First-principles data

Task: estimate the DFT-HSE06 result for BaLa2Pt(11-20) surface (R-3m, rhombohedral) (slab thickness = 4.2 Å).
Answer: work function 2.60 eV

Task: estimate the DFT (LDA) result for neutral Ta_i in Ta3TiC2Sn2 (P3m1, trigonal) (periodic cell with 32 atoms).
Answer: density of states N(E) averaged over approximately EF ± 0.4 eV 0.526 states/eV per atom

Task: estimate the mBEEF result for Ni_Al (6-fold site) in andalusite (Al2SiO5) (1-in-8 replacement).
Answer: total spin moment per cell 1 Bohr magnetons and largest atomic spin magnetic moment 0.889 Bohr magnetons

Task: estimate the DFT-HSE06 result for ScTlGeBr6(11-20) surface (P312, trigonal) (slab thickness = 10.5 Å).
Answer: electron affinity 3.19 eV

Q: What does DFT-PBEsol give for LaAuIn(110) surface (Pnma, orthorhombic) (slab thickness = 8.1 Å)?
A: The work function is 3.34 eV.

Q: What does DFT-HSE06 give for As_N in NH4At (P-43m, cubic) (1-in-8 replacement)?
A: The computed width of the largest electronic gap close to EF is 3.373 eV and the computed energy gap between occupied and unoccupied states is 3.373 eV.

Task: estimate the OFR2 result for HfZrSe2Te2 (Pm, monoclinic).
Answer: density of states N(E) averaged over approximately EF ± 0.4 eV 0.181 states/eV per atom

Task: estimate the DFT-r2SCAN result for a neutral Pt vacancy (site 1 of 3) in Pt5Cu (Cmmm) (36-atom cell).
Answer: density of states N(E) averaged over approximately EF ± 0.4 eV 1.021 states/eV per atom

Q: What does DFT-r2SCAN give for CrCdO6I (P312, trigonal) (remark: not the ground state)?
A: The unit-cell edge length a is 5.107 Å and the c lattice constant is 4.829 Å.

Task: estimate the B1WC result for Ba_Ca in ilmenite-type calcium stannate (1-in-6 replacement).
Answer: computed width of the largest electronic gap close to EF 4.333 eV and computed energy gap between occupied and unoccupied states 4.333 eV
Experimentally, undoped CaSnO3 (R-3) has a band gap of 4.4 eV (powder, optical absorption).

Q: What does DFT-r2SCAN give for SrMgZn2Ge2(11-20) surface (P-3m1, trigonal) (slab thickness = 8.6 Å)?
A: The electron affinity is 3.23 eV.

Task: estimate the DFT (LDA) result for Hf2ZrS3Se3 (Cm, monoclinic) (remark: doubtful: it includes the strain energy of another functional's geometry).
Answer: energy of mixing ΔE_mix (reference states: HfSSe and ZrSSe, both in space group Cm) -1.087 meV per atom

Q: What does DFT-PBEsol give for Ti3AsSe3(0001) surface (P6_3/m, hexagonal) (slab thickness = 7.0 Å)?
A: The surface energy σ is 1.09 J/m^2.

Task: estimate the DFT-PBEsol result for CoPt5Ni4(110) surface (P4/mmm, tetragonal) (slab thickness = 3.8 Å).
Answer: mean nearest-neighbour distance 2.501 Å, separation of the film's two opposite outermost atomic planes 1.866 Å and min. internuclear distance 2.430 Å

Q: What does DFT-r2SCAN give for Y3RhAg2Ga3 (P-62m, hexagonal)?
A: The incompressibility is 86 GPa.

Task: estimate the r2SCAN+rVV10 result for WPd12In3 (P4/mmm, tetragonal).
Answer: density of states N(E) averaged over approximately EF ± 0.4 eV 0.471 states/eV per atom

Q: What does MACE-MPA-0 (machine-learned potential) give for In5P2As2Sb (Cm, monoclinic)?
A: The Debye temperature ΘD from the average sound velocity is 222.5 K.

Q: What does DFT-PBEsol give for Nb2W6Mo3 (C2/m, monoclinic)?
A: The computed bandgap is 0.00 eV.

Q: What does DFT-r2SCAN give for neutral V_W (site 6 of 6) in HfTiW14 (Cmmm, orthorhombic) (32-atom supercell, referenced to the pure elements)?
A: The energy of formation is 3.66 eV.

Q: What does DFT-HSE06 give for Rh_V in A15 V3Ge (1-in-24 replacement)?
A: The substitution energy is -1.38 eV.

Task: estimate the PBEsol+DMFT result for Ge_Cu in η-Ti4Cu2O (1-in-8 replacement).
Answer: max. long-lived d moment (PM state) 0.443 Bohr magnetons and maximum instantaneous local moment of a d shell 1.685 Bohr magnetons

Task: estimate the PET-OMat-S (machine-learned potential) result for Sc5Si2Te2 (Cmce).
Answer: formation energy from the elements -0.97 eV per atom

Q: What does DFT-r2SCAN give for Hf2Zr3C2N3(110) surface (I4/mmm, tetragonal) (slab thickness = 6.9 Å)?
A: The density of states N(E) averaged over approximately EF ± 0.2 eV is 0.217 states/eV per atom.

Q: What does optB88-vdW give for La2Rh2Pd(101) surface (P4/mbm, tetragonal) (slab thickness = 5.1 Å)?
A: The work function is 3.09 eV.

Q: What does DFT-HSE06 give for Hf_Nb in NbCu2 (P6/mmm, hexagonal) (1-in-12 replacement) (remark: doubtful: it includes the strain energy of another functional's geometry)?
A: The substitution energy is -0.56 eV.

Task: estimate the HSE03 result for ZrPo(10-10) surface (P6_3/mmc, hexagonal) (slab thickness = 16.3 Å) (remark: doubtful: it includes the strain energy of another functional's geometry).
Answer: surface energy σ 0.64 J/m^2

Task: estimate the MACE-MPA-0 (machine-learned potential) result for S_Ge in diamond-cubic germanium (1-in-54 replacement).
Answer: substitution energy 0.55 eV

Task: estimate the DFT-PBEsol result for ullmannite-type IrSbSe(001) surface (slab thickness = 9.3 Å).
Answer: electron affinity 4.76 eV

Task: estimate the DFT-r2SCAN result for TiPt2(010) surface (Immm, orthorhombic) (slab thickness = 5.7 Å).
Answer: surface energy σ 2.67 J/m^2

Q: What does LAK give for Mg6SeSTe4 (Cm, monoclinic) (remark: doubtful: it includes the strain energy of another functional's geometry)?
A: The formation energy from the elements is -1.14 eV per atom.

Q: What does DFT-PBEsol give for a neutral Zr vacancy (17-fold site) in Zr5Sb3S (P-31m) (54-atom cell, from the pure elements)?
A: The energy of formation is 1.74 eV.

Q: What does DFT-PBEsol give for Bi_Nb (7-fold site) in Nb5Se4 (I4/m, tetragonal) (1-in-15 replacement)?
A: The substitution energy is 3.63 eV.